Q: What does r2SCAN+U give for schafarzikite-type CoAs2O4?
A: The K0 is 66 GPa.

Task: estimate the rev-vdW-DF2 result for Na2 Se3 Sn2 (space group C2/c).
Answer: calculated bandgap energy 1.22 eV

Task: estimate the r2SCAN+U result for Fe2 O12 W3 (space group Pc).
Answer: calculated bandgap energy 2.24 eV

Task: estimate the HSE06 result for Hg1 Na2 O4 Si1 (space group Pc).
Answer: calculated bandgap energy 3.12 eV

Q: What does r²SCAN give for Mn2Ni3Ga (space group P-3m1) (remark: the magnetic order is undecided)?
A: The magnetization M is 0.68 Bohr magnetons per atom.

Q: What does r²SCAN give for the (112) surface plane of Ba4 Mn2 O11 Sn1 Ti1 (space group P4_2/mmc)?
A: The surface energy per unit area is 0.91 J/m².

Task: estimate the r2SCAN+rVV10 result for La1 Nb1 S4 (space group P2/c).
Answer: mean atomic volume 23.4 Å^3/atom

Q: What does r²SCAN give for HfAlC (space group P63/mmc)?
A: The magnetization M is 0.00 Bohr magnetons per atom.

Task: estimate the r2SCAN+U result for Fe1 La1 Na1 O6 Tc1 (space group P2_1/m).
Answer: shear modulus 82 GPa and Young's modulus E 212 GPa

Task: estimate the r2SCAN+rVV10 result for Cl5 Ge1 Ta1 Y3 (space group I-4m2) (remark: the magnetic order is undecided).
Answer: maximum local moment m_max 0.63 μ_B, μ_0M_s 0.00 T, magnitude of the spin polarization at the Fermi level 0.00 % and energetic preference for ferromagnetism over the lowest-lying alternative ordering -4 meV per magnetic atom

Task: estimate the r2SCAN+rVV10 result for 2H-MoSe2 (space group P6_3/mmc).
Answer: density ρ 6.81 g cm⁻³ and cohesive energy per atom 4.56 eV atom⁻¹
Experiment gives it a density of 6.9 g/cm³ (2H) and a cohesive energy of 4.55 eV per atom (heats of formation).

Task: estimate the r2SCAN+U result for Mg11Ni2Mn7Ge10O40 (space group R-3m).
Answer: calculated direct gap Eg^dir 1.59 eV

Task: estimate the r²SCAN result for Ba2Cl3F13 (space group R-3).
Answer: mean atomic volume 16.0 Å^3/atom

Task: estimate the HSE06 result for Cu2 Mg4 O11 V2 (space group C2/m).
Answer: calculated direct gap Eg^dir 1.81 eV, density ρ 3.68 g cm⁻³ and E_hull (compound itself excluded from the hull) 161 meV atom⁻¹

Q: What does r²SCAN give for Cu5 Nb1 O25 Ta4 Ti5 (space group C2/m)?
A: The shear modulus is 23 GPa and the Young's modulus E is 64 GPa.

Task: estimate the r2SCAN+rVV10 result for the (10-11) surface plane of As1 Au1 Ca1 (space group P6_3/mmc).
Answer: workfunction 3.05 eV

Task: estimate the r²SCAN result for Mo1 N6 W2 (space group P-62m).
Answer: shear modulus 233 GPa and Young's modulus E 577 GPa

Task: estimate the r²SCAN result for Mo5 Si2 (space group I4/mmm).
Answer: mean atomic volume 14.7 Å^3/atom

Task: estimate the r²SCAN result for Ni2 Sn1 Y1 (space group Fm-3m).
Answer: magnetization M 0.00 Bohr magnetons per atom

Q: What does HSEsol give for Ag1 Cl3 Rb1 (space group I4/mmm)?
A: The calculated bandgap energy is 0.00 eV.

Task: estimate the r²SCAN result for O6 Pd1 Si1 Te1 (space group P312).
Answer: ΔHf -1.46 eV atom⁻¹

Task: estimate the r2SCAN+rVV10 result for TiSe2 (space group R-3c).
Answer: mean atomic volume 23.2 Å^3/atom
Experimentally, TiSe2 (P-3m1) has a volume of 21.60 Å³/atom (diffraction).

Q: What does r²SCAN give for As4 Co1 Fe3 (space group P2_1/m)?
A: The density ρ is 7.96 g cm⁻³, the E_hull (compound itself excluded from the hull) is 55 meV atom⁻¹, the cohesive energy per atom is 3.89 eV atom⁻¹ and the electronic density of states at the Fermi level N(EF) is 0.20 per eV per atom.

Task: estimate the r²SCAN result for Ca4AuSb3 (space group P212121).
Answer: calculated direct gap Eg^dir 0.30 eV